First-principles data

We ran HSE06 on orthorhombic RbAg2NbS4 in Ama2, #40 and found that its calculated band gap E_g is 2.72 eV. When rhombohedral Hf2Cr3Fe in R-3m, #166 is calculated with PBE, the calculated band gap E_g is 0.00 eV. When tetragonal CaIn2Sn in P4/mmm, #123 is calculated with r2SCAN, the calculated band gap E_g is 0.00 eV. When orthorhombic BaCaMgTe3 in Cmcm, #63 is calculated with HSEsol, the calculated band gap E_g is 2.07 eV. When orthorhombic NH4Sn2I5 in I222, #23 is calculated with r2SCAN, the calculated band gap E_g is 0.75 eV. We ran DD-r²SCANH on CaAlSiO4F in C2/c and found that its calculated band gap E_g is 9.48 eV. We ran r2SCAN on orthorhombic WBeB2 in Cmcm, #63 and found that its calculated band gap E_g is 0.00 eV. When hexagonal MoNiSi in P-62m, #189 is calculated with r2SCAN, the calculated band gap E_g is 0.00 eV. We ran r²SCAN+rVV10 on rock-salt BaSe and found that its calculated band gap E_g is 2.31 eV. When BaSe (Fm-3m) is measured, the band gap is 3.58 eV. When monoclinic FeSbSe in P21/c, #14 is calculated with HSE06, the calculated band gap E_g is 1.17 eV. When tetragonal MnFe2S4 in I-4, #82 is calculated with r2SCAN, the calculated band gap E_g is 0.68 eV. We ran HSE06 on orthorhombic Sr2CdSb2 in Cmc21, #36 and found that its calculated band gap E_g is 1.25 eV. When orthorhombic Rb2PbO3 in Cmc21, #36 is calculated with HSE06, the calculated band gap E_g is 2.80 eV. When orthorhombic K2TlCl3 in Immm, #71 is calculated with DD-RSH-CAM with spin-orbit coupling, the calculated band gap E_g is 5.94 eV. We ran HSE06 on tetragonal Zn3As2 in P-4m2, #115 (spin polarization neglected) and found that its calculated band gap E_g is 0.00 eV. In the lab, Zn3As2 (α) shows a band gap of 0.93 eV (298 K). We ran HSE06 on RbBrCl2 in R-3m and found that its calculated band gap E_g is 3.55 eV. We ran r2SCAN on cubic Ta2ReIr in Fm-3m, #225 and found that its calculated band gap E_g is 0.00 eV. When NiTiTa2O8 in Cmm2 is calculated with PBE, the calculated band gap E_g is 1.41 eV. When monoclinic K3Ag2AuBi2 in C2/m, #12 is calculated with HSE06, the calculated band gap E_g is 1.26 eV. We ran DD-r²SCANH on Mg3Sc2Si3O12 in I-42d and found that its calculated band gap E_g is 8.57 eV. We ran PBE on Eu3SiO5 in I4/mcm and found that its calculated band gap E_g is 0.00 eV. When tetragonal FeO2 in I-42d, #122 is calculated with HSE06, the calculated band gap E_g is 1.02 eV. When tetragonal NaBa2VO4(O2) in I4/mcm, #140 is calculated with an optimally tuned hybrid with spin-orbit coupling, the calculated band gap E_g is 5.17 eV. We ran HSE06 on tetragonal NaYCu2O4 in P4/mmm, #123 and found that its calculated band gap E_g is 2.47 eV.